How well do first-principles methods describe Rb2NaZn2H5C4O14 (P21/c)?

### Volume
| source | value | notes |
|---|---|---|
| r²SCAN+rVV10 | 10.84 Å³/atom | calculated |
| r²SCAN | 11.12 Å³/atom | calculated |
| lab | 11.19 Å³/atom | diffraction |